Simulation summary

With rVV10, we obtain for Ge2Au2Te5 (P-3m1) a formation enthalpy of -0.04 eV atom⁻¹.
Calculations on KTaO3 (Pm-3m) with DFT (LDA) yield a formation enthalpy of -3.17 eV atom⁻¹. Experimentally, it has a formation enthalpy of -1408 kJ/mol, or -2.919 eV/atom (perovskite, powder, calorimetry).
Calculations on ZrSnS4 (Imma) with DFT (PBE) yield a formation enthalpy of -0.90 eV atom⁻¹.
With DFT (PBE), we obtain for TaSiC2 (P63mc) (remark: doubtful: it includes the strain energy of another functional's geometry) a formation enthalpy of 0.07 eV atom⁻¹.
With RPBE, we obtain for SrZn2 (Fd-3m, No. 227) a formation enthalpy of -0.19 eV atom⁻¹.
With DFT (PBEsol), we obtain for GePtRuSi (P4mm, No. 99) a formation enthalpy of -0.39 eV atom⁻¹.
Calculations on a free-standing 2D crystal of BrPPbZr with SevenNet-l3i5 (machine-learned potential) (remark: doubtful: it relaxed to a cell whose proportions differ from the given one's by over 8%) yield a formation enthalpy of -0.79 eV atom⁻¹.
With MACE-MPA-0+D3(BJ) (machine-learned potential), we obtain for Sb4Se3Te3 (Pm, No. 6) a formation enthalpy of -0.18 eV atom⁻¹.
Calculations on Al3O6Ti (R3, No. 146) with PW91 (remark: doubtful: it includes the strain energy of another functional's geometry) yield a formation enthalpy of -2.92 eV atom⁻¹.
Calculations on RuB2 (Pmmn) with DFT (PBEsol) (remark: doubtful: it includes the strain energy of another functional's geometry) yield a formation enthalpy of -0.32 eV atom⁻¹.
Calculations on GeO4Ti (Cmmm, No. 65) with DFT (PBE) yield a formation enthalpy of -2.32 eV atom⁻¹.
With PET-OMAD-S (machine-learned potential), we obtain for BiLiPd2 (Fm-3m, No. 225) a formation enthalpy of -0.44 eV atom⁻¹.
With DFT (PBE), we obtain for cubic O3SrZr (Pm-3m, No. 221) (remark: doubtful: it includes the strain energy of another functional's geometry) a formation enthalpy of -3.25 eV atom⁻¹. Measurements on O3SrZr (Pnma) find a formation enthalpy of -1767.3 kJ/mol (298 K).
Calculations on InO6ScZn3 (R3m, No. 160) with DFT (PBE) (remark: doubtful: it includes the strain energy of another functional's geometry) yield a formation enthalpy of -2.06 eV atom⁻¹.
With PBE+U, we obtain for Al3Au6Eu2 (R-3c, No. 167) a formation enthalpy of -0.66 eV atom⁻¹.
With PET-OMAD-S (machine-learned potential), we obtain for N3Rb (P4/mmm, No. 123) a formation enthalpy of -0.24 eV atom⁻¹. Experiment gives N3Rb (I4/mcm) a formation enthalpy of -0.29 kJ/mol.